First-principles data

dehydrated dioptase (copper metasilicate) was studied in r2SCAN, where its K_0 equals 89 GPa. Within r2SCAN, LiBeVO4 in I-4 is found to have a K_0 of 63 GPa. Cd₃Sb₂I₆ in #164 was studied in r²SCAN+rVV10, where its K_0 equals 19 GPa. Within r2SCAN, Y12Ta2WTcO28 in P2 is found to have a K_0 of 149 GPa. Na₂PdPtIn in #9 was studied in r²SCAN+rVV10, where its K_0 equals 43 GPa. LaTeF in #129 was studied in r²SCAN+rVV10, where its K_0 equals 75 GPa. RhSi in P63/mmc was studied in r2SCAN, where its K_0 equals 201 GPa. BiSb3Te6 in R3m was studied in r²SCAN+rVV10, where its K_0 equals 31 GPa. In experiments on BiSb3Te6 (alloy, R-3m), the bulk modulus is 39 GPa (ultrasonic pulse-echo). Ni₈Ir₁₈Sn in #71 was studied in r2SCAN, where its K_0 equals 318 GPa. Within PBEsol, Mg₄Rh₆GaP₆ in #229 is found to have a K_0 of 132 GPa. Within r2SCAN, SrLaSnSbO₇ in #74 is found to have a K_0 of 162 GPa. Within r²SCAN+rVV10, Rb₃BAs₂ in #71 is found to have a K_0 of 18 GPa. K₃W₄O₁₂ in #229 was studied in r2SCAN, where its K_0 equals 234 GPa. Ti4C3Se in R-3m was studied in r2SCAN, where its K_0 equals 204 GPa. W₃Te₂Se₄ in #63 was studied in r2SCAN, where its K_0 equals 31 GPa. PbSiC2 in P3m1 was studied in PBEsol, where its K_0 equals 147 GPa. Within r2SCAN, VFe₃B₄ in #11 is found to have a K_0 of 243 GPa. Zr6SiSb2 in P-6 was studied in r2SCAN, where its K_0 equals 121 GPa. Within r2SCAN, Li₁₁Mg₆Al₁₅As₄Se₈S₂₀ in #111 is found to have a K_0 of 51 GPa. ilmenite-type ZnMnO₃ was studied in r²SCAN+U, where its K_0 equals 192 GPa. Within r²SCAN+rVV10, TbLuBr₃ in #12 is found to have a K_0 of 30 GPa. Within r2SCAN, Zr₄N₂H in #12 is found to have a K_0 of 179 GPa. ZnAl in #194 was studied in r2SCAN, where its K_0 equals 90 GPa. Within r²SCAN+U, La₁₆Ni₇CrO₂₄F₁₆ in #2 is found to have a K_0 of 106 GPa.